DFT results

formula, symmetry, case, measured, theory, remark, result
W-Ni-Pd compound WNi3Pd, "Cm, No. 8", -, -, PBEsol, -, volume 12 Å³/atom
B20-type manganese monogermanide, -, under 15 GPa, -, PBEsol+DMFT, -, largest lasting moment of a d shell in the paramagnet 1.056 μB; largest instantaneous moment of a d shell 2.177 μB; mass enhancement of the quasiparticles 2.373
Zn-Ag-Al compound Zn3Ag5Al4, "Cm, No. 8", -, -, SevenNet-l3i5 (machine-learned potential), -, volume 17 Å³/atom
LaPdGa2Si, Imm2, -, -, optB88-vdW, -, formation energy -0.7 eV/atom
titanium aluminum carbide Ti6Al2C, "Fm-3m, No. 225", -, -, MS-PBEl, -, calculated band gap 0.0 eV
sodium rubidium potassium arsenide NaRbKAs, "F-43m, No. 216", -, -, PBEsol, -, density of states within about 0.2 eV of the Fermi level 0.957 states/eV per atom; mean Fermi velocity 0.766 10⁵ m/s
scandium indium gallium sulfide Sc6InGa2S3, "C2/m, No. 12", -, -, OFR2, -, calculated band gap 0.0 eV
titanium tungsten ruthenium carbide TiWRuC, "P-6m2, No. 187", -, -, OFR2, -, formation energy -0.4 eV/atom
MoVSSe3, "P3m1, No. 156", -, -, r2SCAN+rVV10, -, largest spin moment on one atom 1.067 μB
Pt-In compound Pt5In, "P-62m, No. 189", -, -, PET-OMat-S (machine-learned potential), -, volume 16 Å³/atom
La-Ru compound LaRu2, "Fd-3m, No. 227", at the lattice parameters of LaCo2, -, r2SCAN, without LO-TO splitting, highest zone-center phonon 320 cm-1
CrB-type vanadium monoboride, -, "(100) biaxial strain, ε = -1.2%", "unstrained VB (Cmcm): band gap = 0 eV (metallic, no gap)", r2SCAN, -, calculated band gap 0.0 eV
ordered In0.8Al0.2N, "R3m, No. 160", -, -, PBEsol, -, volume 14 Å³/atom
Pt2Si, I4/mmm, -2.4% biaxial strain in the (100) plane, unstrained Pt2Si (I4/mmm): volume = 15.49 Å³/atom (diffraction), HSE12, -, volume 15 Å³/atom
Ag-Hf-Ti compound AgHf2Ti, "P4/mmm, No. 123", -, -, PBEsol, -, bulk modulus 121 GPa
SbBPAs, "Pmm2, No. 25", -, -, r2SCAN, -, "density of states within about 0.2 eV of the Fermi level 0.180 states/eV per atom; mean Fermi velocity 8.696 10⁵ m/s; Drude plasma energy (mean over directions) 4.351 eV; resistivity times mean free path, ρλ (mean over directions) 25.84 10⁻¹⁶ Ω m²"
Zr-Cu-Sn compound ZrCuSn, "P-6m2, No. 187", -, -, SevenNet-0 (machine-learned potential), -, formation energy -0.4 eV/atom
B2Al3P3Sb2, R3m, -, -, PET-OMAD-S (machine-learned potential), -, elastic constant C44 37.83 GPa; Poisson's ratio (Hill average) 0.294; Vickers hardness (empirical estimate) 5.867 GPa; longitudinal speed of sound in a polycrystal 5.958 km/s; transverse speed of sound in a polycrystal 3.216 km/s; elastic Debye temperature 397.7 K
Ti6O, P-31m, -, volume = 15.43 Å³/atom (diffraction), GFN1-xTB (tight binding), -, volume 16 Å³/atom
Ti2Mo2S5Te3, P3m1, "+2.25% uniaxial strain along [1-100], other dimensions held", -, r2SCAN+D3(BJ), -, "density of states within about 0.4 eV of the Fermi level 0.377 states/eV per atom; energy relative to the unstrained cell 3.742 meV/atom; uniaxial stress, positive in tension 2.743 GPa"
Cd2HgSSe2, "Cm, No. 8", -, -, Stillinger-Weber (force field), -, volume 27 Å³/atom
H2InBr5, "P1, No. 1", -, -, r2SCAN+D4, -, formation energy -0.7 eV/atom
ordered Be2Zr0.5Ti0.5, "Immm, No. 71", "(001) biaxial strain, ε = +1%", -, HISS, -, calculated band gap 0.0 eV
Mg3Cd3HfO8, C2/m, -, -, PBEsol, doubtful, mean electronic relative permittivity 4.438; long-wavelength refractive index (mean over directions) 2.107